{"compound": "SrIn2As2", "space_group": "P63/mmc", "method": "HSE06", "V/N [Å³ per atom]": 28.5}
{"compound": "CuGaAl₄Se₈", "space_group": "P4̄2m", "method": "r2SCAN", "V/N [Å³ per atom]": 23.8}
{"compound": "Sc₂TeS₂", "space_group": "Immm", "method": "HSE06", "V/N [Å³ per atom]": 25.1}
{"compound": "Sr₂ScO₃", "space_group": "Immm", "method": "r2SCAN", "V/N [Å³ per atom]": 14.7}
{"compound": "Pt₅B₂", "space_group": "C2/c", "method": "r2SCAN", "V/N [Å³ per atom]": 13.0}
{"compound": "MgMn₆Sn₆", "space_group": "P6/mmm", "method": "r2SCAN", "V/N [Å³ per atom]": 19.1}
{"compound": "orthorhombic lanthanum titanium trioxide", "experimental value": "volume 12.52 Å³/atom (diffraction)", "method": "r2SCAN+rVV10", "V/N [Å³ per atom]": 12.3}
{"compound": "Zn₂TeS", "space_group": "I4̄2d", "method": "HSE06", "V/N [Å³ per atom]": 24.1}
{"compound": "NbSn₂", "space_group": "Fddd", "experimental value": "volume 22.19 Å³/atom (diffraction)", "method": "r2SCAN", "V/N [Å³ per atom]": 22.6}
{"compound": "Pt₅Ag₇", "space_group": "Pm", "method": "r2SCAN+D4", "V/N [Å³ per atom]": 16.1}
{"compound": "ErFe₂Al", "space_group": "Pmma", "method": "r2SCAN", "V/N [Å³ per atom]": 16.9}
{"compound": "CaLaFeMoO6", "space_group": "Pc", "method": "r2SCAN+U", "V/N [Å³ per atom]": 12.2}
{"compound": "Ca₄CoNi₂C₅", "space_group": "C2/m", "method": "r2SCAN+rVV10", "V/N [Å³ per atom]": 15.4}
{"compound": "Y₂CH", "space_group": "P3m1", "method": "r2SCAN", "V/N [Å³ per atom]": 17.4}
{"compound": "CdZnGe₂P₄", "space_group": "I4̄", "method": "r2SCAN+rVV10", "V/N [Å³ per atom]": 20.9}
{"compound": "Cs2NaBiBr6", "space_group": "Fm-3m", "method": "r2SCAN+rVV10", "V/N [Å³ per atom]": 36.4}